DFT results

PbTl2MoWO8 (R3m, no. 160) by DFT (r2SCAN) => effective mass of electrons 2.26 m₀
Sc3FeO6 (R-3, no. 148) by DFT (PBEsol) (remark: not the ground state) => Hill-averaged shear modulus GH 76.59 GPa, Hill-averaged Young's modulus 201.6 GPa, elastic constant C11 301.5 GPa, elastic constant C12 118.4 GPa, elastic constant C13 140.0 GPa, elastic constant C33 246.8 GPa
BeZnTe2 (Pm, no. 6), Pm order with 58% unlike pairs by DFT (PBEsol) (remark: doubtful) => effective mass of electrons 0.38 m₀
NaLiMnS2 (Cm, no. 8) by B3PW91 => theoretical Eg 3.90 eV
IrTl2AsO8 (Cmmm, no. 65) by DFT (r2SCAN) => density of states within about 0.4 eV of the Fermi energy 0.137 states/eV per atom, spin polarization P close to the Fermi level 26.77 %, largest local spin magnetic moment μ_spin 0.988 μ_B
C2H6Hg2O6S2 (C2/c, no. 15) by r2SCAN+D3(BJ) => lattice parameter a 14.54 Å, unit cell dimension b 8.460 Å, c 8.827 Å, density 4.422 g/cm³, mean nearest-neighbour distance 1.384 Å, angle β between the conventional lattice vectors a and c 125.1 °
Ti3Pt (Pm-3m) by SevenNet-l3i5 (machine-learned potential) => average volume per atom 16.4 A^3/atom; vs measured: Ti3Pt (Pm-3n): volume 15.91 Å³/atom (diffraction)
LaPt3 (Pm-3m, no. 221) by OFR2 => average volume per atom 18.3 A^3/atom; vs measured: volume 16.91 Å³/atom (diffraction)
CoNb6 (I4/mmm, no. 139), +0.75% uniaxial strain along [001] by DFT (r2SCAN) => mean lateral strain ε_lat -0.229 %
UAl3 (Pm-3m) by DFT (LDA) (remark: not the ground state; doubtful) => average Fermi velocity 2.022 10⁵ m/s
Ca2RuPtO6 (C2/m, no. 12) by hybrid DFT (HSE06) => largest local spin magnetic moment μ_spin 1.594 μ_B
RuNi2Si4 (R-3m, no. 166) by DFT (LDA) => formation enthalpy -0.42 eV per atom
CoCuIn (I4mm, no. 107) by DFT (r2SCAN) => formation enthalpy 0.28 eV per atom
TiB12 (Fm-3m, no. 225) by PET-OMat-S (machine-learned potential) => formation enthalpy -0.08 eV per atom
CdBi2S4 (R-3m), -1.5% uniaxial strain along [1-100] by r2SCAN+D3(BJ) => average volume per atom 24.2 A^3/atom
C4H5I3O3 (P-1), at 6 GPa by PBEsol+D3(BJ) (remark: doubtful) => harmonic average of the effective mass of holes over crystal directions 0.851 m₀
lead iodide, free-standing 2D crystal by WC => VBM depth below vacuum 6.31 eV
TaFe4Hg (F-43m, no. 216) by DFT (r2SCAN) => elastic constant C44 98.34 GPa, largest local spin magnetic moment μ_spin 2.547 μ_B, Poisson's ratio from the Hill-averaged bulk and shear moduli 0.263, polycrystalline P-wave velocity 4.466 km/s, transverse acoustic velocity vT in polycrystalline form 2.533 km/s, Debye temperature from elastic constants 349.8 K
Fe3Ni (P2/m, no. 10), -1% uniaxial strain along [100] by LDA (VWN) => density of states within about 0.2 eV of the Fermi energy 1.220 states/eV per atom, average Fermi velocity 2.472 10⁵ m/s, spin polarization P close to the Fermi level -23.49 %, largest local spin magnetic moment μ_spin 2.347 μ_B
Mg2GeS4 (P-3m1) by hybrid DFT (HSE06) (remark: doubtful: it includes the strain energy of another functional's geometry) => formation enthalpy -1.06 eV per atom
La2Ni4AuSi3 (P-4m2, no. 115) by DFT (r2SCAN) => density 7.880 g/cm³, mean nearest-neighbour distance 2.527 Å, lattice parameter a 4.155 Å, c 9.690 Å, mean distance between the gold site and the 4 closest atoms 2.508 Å
manganese silicon telluride (P-31c, no. 163), at 6 GPa by DFT (PBEsol) (remark: not the ground state) => density of states within about 0.4 eV of the Fermi energy 0.640 states/eV per atom, spin polarization P close to the Fermi level -17.09 %, largest local spin magnetic moment μ_spin 3.117 μ_B; vs measured: Mn3Si2Te6 (P-31c) at ambient pressure: ordered moment 4.55 μB (for Mn, neutron diffraction)
magnesium metagermanate (Pbca, no. 61) by DFT (r2SCAN) => lowest zone-centre optic mode frequency (negative when imaginary) 59.36 cm⁻¹
Ti4CoAl3 (Cm, no. 8), +0.5% biaxial strain in the (001) plane by hybrid DFT (HSE06) => density of states within about 0.2 eV of the Fermi energy 0.522 states/eV per atom, E_strained − E_unstrained 0.453 meV atom⁻¹, mean biaxial stress (tension positive) 0.941 GPa
CsCuGeF6 (P312) by PBEsol+D3(BJ) => average volume per atom 17.8 A^3/atom
C6H8N2O2 (P2_1/c, no. 14) by rVV10 => average volume per atom 8.5 A^3/atom; vs measured: volume 9.13 Å³/atom (100 K, diffraction)
Fe3Tl2B2 (Cmmm) by DFT (PBEsol) => formation enthalpy 0.20 eV per atom
Mg4NiRhPd2Sb4 (I222, no. 23) by PET-OMat-S (machine-learned potential) => Hill-averaged shear modulus GH 21.89 GPa, Hill-averaged Young's modulus 59.63 GPa, Poisson's ratio from the Hill-averaged bulk and shear moduli 0.362, polycrystalline P-wave velocity 3.909 km/s, transverse acoustic velocity vT in polycrystalline form 1.816 km/s, Debye temperature from elastic constants 224.4 K
YP5 (P21/m) by hybrid DFT (HSE06) => lattice parameter a 4.944 Å, unit cell dimension b 9.372 Å, c 5.335 Å, density 3.349 g/cm³, mean nearest-neighbour distance 2.289 Å, angle β between the conventional lattice vectors a and c 102.0 °
MoRu4Co3 (Cmm2, no. 35), at 1.5 GPa by DFT (r2SCAN) => density of states within about 0.2 eV of the Fermi energy 0.932 states/eV per atom, spin polarization P close to the Fermi level -5.69 %, largest local spin magnetic moment μ_spin 1.342 μ_B
Hg2SO4 (P2/c) by r2SCAN+D3(BJ) => formation enthalpy -1.10 eV per atom; vs measured: formation enthalpy -741.99 kJ/mol (298 K)
Ni5Co2Sn (I4/mmm, no. 139), at 10 GPa by HSE03 (remark: doubtful) => average volume per atom 11.4 A^3/atom